DFT results

Compound; Symmetry; Method; Remark; C33 [GPa]; C44 [GPa]; C66 [GPa]; experiment
Gd3Ga5O12; Ia-3d; HSEsol; -; 301; 93.1; 93.1; C44 = 90.4 GPa (garnet)
monazite-type CrPbO4; -; revPBE; it relaxed far from the starting structure; 37.0; 14.3; 14.7; -
diamond cubic Si; Fd-3m, cubic; HSE06+D3; -; 173; 84.0; 84.0; "C33 = 165.7 GPa (single crystal, literature standard; sample axes, axes 1 and 2 not cube axes), C44 = 79.62 GPa (single crystal, 300 K)"
V2Ni3O8; Cmce, orthorhombic; PBE; -; 216; 59.2; 59.0; -
α-Al2O3; R-3c, rhombohedral; revPBE+D3; -; 466; 143; 156; C33 = 498 GPa (trigonal, single crystal, 298 K, adiabatic), C44 = 147 GPa (sapphire, single crystal), C66 = 168 GPa (sapphire, single crystal)
Cs2W3O12Te; P6_3, hexagonal; LAK; -; 56.1; 20.1; 40.8; -
cubic perovskite PbCsCl3; -; rVV10; -; 59.8; 4.5; 4.5; C44 = 5.04 GPa (by ultrasound)
wurtzite AlN; -; vdW-DF-cx; -; 355; 111; 122; C33 = 395 GPa (hexagonal, single crystal, 298 K), C44 = 120 GPa (wurtzite, 300 K), C66 = 135 GPa (wurtzite, 300 K, from (C11-C12)/2)
perovskite KZnF3; Pm-3m; vdW-DF3-opt2; -; 136; 33.9; 33.9; C44 = 38.1 GPa
cubic SnBaO3; Pm-3m, cubic; optB88-vdW; -; 266; 94.4; 94.4; -
CoSb3; Im-3, cubic; BEEF-vdW; -; 167; 46.9; 46.9; -
δ-VN; -; RPBE; -; 509; 122; 122; VN (cubic, Fm-3m): C44 = 132 GPa (epitaxial single-crystal film on MgO(001), 2.6 um thick, SAW velocity directional variation)